DFT results

Formula  Symmetry  Theory  Result  measured
GaSb grown in a hydrogen ambient (10^−3 bar, 520 °C, anion share 0) with Ge at a doping level of 10^20.45 cm⁻³ and given a post-growth anneal at 350 °C  -  VASP (PBEsol with hybrid band edges)  log₁₀ of the free-hole density nh in cm⁻³ 20.22; log₁₀ of the solute saturation concentration in cm⁻³ 20.27; dopant supersaturation 0.0443 eV  -
rock-salt ThN  -  r²SCAN  atomic volume 17.3 A^3/atom  volume = 17.07 Å³/atom (diffraction)
LaPtAgSn2  P4/nmm  r²SCAN  atomic volume 23.6 A^3/atom  -
HfO2: polar orthorhombic HfO2 with 3 Si and 1 H added, and 3 Hf removed, in charge state −1, structure 5ef5e3  -  Ours   (PBEsol)  E − E_start -1.38 eV  -
GaAgTe2  I-42d, tetragonal  HSE  theoretical energy band gap 1.24 eV  band gap = 1.32 eV (chalcopyrite, 300 K)
ZnK3H5  I4/mcm, tetragonal  HSE  theoretical minimum direct band gap 4.85 eV  -
Au3La2BaGe3  P3m1, trigonal  GGA-PBE  atomic volume 25.7 A^3/atom  -
half-Heusler SnNiTi  -  r²SCAN  atomic volume 17.2 A^3/atom  volume = 17.47 Å³/atom (diffraction)
IrW(1 1 2) slab  P4/mmm, tetragonal  GGA-PBE  surface energy σ 3.24 J/m²  -
cubic perovskite CsCaF3  Pm-3m  HSE  theoretical energy band gap 9.24 eV  -
TiAsSeS  P-3m1, trigonal  r²SCAN  calculated density 4.23 g/cm3; decomposition energy ΔEd (compound minus competing phases) -1 meV/atom; atomization energy per atom 4.31 eV per atom; DOS at the Fermi level 0.13 per eV per atom  -
FeCrB2  Amm2, orthorhombic  r²SCAN  calculated density 6.54 g/cm3; decomposition energy ΔEd (compound minus competing phases) -3 meV/atom; atomization energy per atom 5.48 eV per atom; DOS at the Fermi level 0.33 per eV per atom  -
Si: the Si(001) surface with 2 F and 2 O added, structure 4f9a40  -  Ours   (PBEsol)  E − E_start -1.12 eV  -
H on strained Ge(111) (ε = +2.5%)  -  Ours   (r2SCAN)  E_vac − E_VBM 4.51 eV; electron affinity (E_vac − EC) 4.51 eV  -
rock-salt MgO  -  GGA-PBEsol  ΔEf -2.77 eV per atom  formation enthalpy = -601.6 kJ/mol (298 K, microcrystal)
ZnLi2O2  P-4m2, tetragonal  r²SCAN  electronic dielectric permittivity εel (r2SCAN meta-GGA) 3.32  -